Simulation summary

Formula	Symmetry	Functional	Result	observed
ZrSi2	Cmcm, orthorhombic	HSEsol	lattice parameter a 3.667 Å; unit-cell parameter b 14.613 Å; lattice parameter c 3.637 Å	a = 3.697, b = 14.74, c = 3.666 Å (powder, Debye-Scherrer X-ray diffraction, on the paper's own axes)
La3Te4	I-43d	rVV10	lattice parameter a 9.793 Å	a = 9.621 Å (Th3P4 type)
cubic In2O3	-	HSE06	volume 13 Å³ per atom	volume = 12.94 Å³/atom (diffraction)
Ag5IO6	R-3c, rhombohedral	HSE06, corrected for spin-orbit coupling	formation energy from the elements -0.1 eV per atom	-
CsNbB2O6	Pmn21, orthorhombic	PBEsol	volume 15 Å³ per atom	volume = 14.58 Å³/atom (diffraction)
ceria (CeO2)	Fm-3m, cubic	PBE+D3	TO phonon frequency at Γ 267 cm^-1	zone-centre TO phonon = 275 cm⁻¹ (fluorite)
hexagonal ReB2	-	PBEsol	effective isotropic shear modulus μ 285 GPa; polycrystalline Young's modulus E 675 GPa; Poisson coefficient ν in the isotropic approximation 0.184; C11 663 GPa; C12 171 GPa; C13 133 GPa	shear modulus = 273 GPa (hexagonal ReB2 type, 295 K, resonant ultrasound spectroscopy), Young's modulus = 642 GPa (polycrystal, 300 K, resonant ultrasound spectroscopy), Poisson's ratio = 0.163 (polycrystal, 300 K, resonant ultrasound spectroscopy), C11 = 674 GPa (hexagonal ReB2 type, 295 K, resonant ultrasound spectroscopy), C12 = 192 GPa (hexagonal ReB2 type, 295 K, resonant ultrasound spectroscopy), C13 = 185 GPa (295 K, resonant ultrasound spectroscopy)
Ba2B6O9(OH)4	P21, monoclinic	SCAN	volume 10 Å³ per atom	volume = 9.86 Å³/atom (296 K, diffraction)
Ag6Mo10O33	P-1, triclinic	r2SCAN+D4	lattice parameter a 7.506 Å; unit-cell parameter b 8.104 Å; lattice parameter c 11.226 Å; α 83.81 deg; ∠(a, c) 77.31 deg; interaxial angle gamma 74.68 deg	-
CsB3O5	P212121, orthorhombic	HSE06	lattice parameter a 6.003 Å; unit-cell parameter b 8.471 Å; lattice parameter c 9.941 Å	a = 6.18, b = 8.48, c = 9.17 Å (diffraction, on the paper's own axes)
Li2GeO3	Cmc21, orthorhombic	LDA	ε∞ 3.08	-
mullite-type Bi2Fe4O9	-	PBE	formation energy from the elements -1.3 eV per atom	-